Simulation summary

Crystal & Space group & Case & Functional & Remark & Result & observed \\
\hline
bct In & - & at 1 GPa & PBEsol & - & phonon-limited resistivity at 300 K 6.8 μΩ cm & In (A6, I4/mmm) at ambient pressure: resistivity 8.37 μΩ cm \\
fluorite-type LuH2 & - & biaxially strained by +2.25% in the (001) plane, cell otherwise fixed & r²SCAN & without LO-TO splitting & top optical phonon 1177 cm-1 & unstrained LuH2 (Fm-3m): highest zone-centre phonon 1200 cm⁻¹ (powder, Raman spectroscopy) \\
ordered K0.75Na0.25Cl & Pm-3m, No. 221 & - & LAK & doubtful: it includes the strain energy of another functional's geometry & energy of mixing from NaCl and KCl in the Fm-3m structure 39.35 meV/atom & - \\
AlBN2 & P-4m2, No. 115 & (110) plane strained biaxially by -2% & optB88-vdW & - & hole mass (harmonic mean over directions) 0.728 m_e; energy relative to the unstrained cell 10.04 meV/atom; mean in-plane stress, positive in tension -9.937 GPa & - \\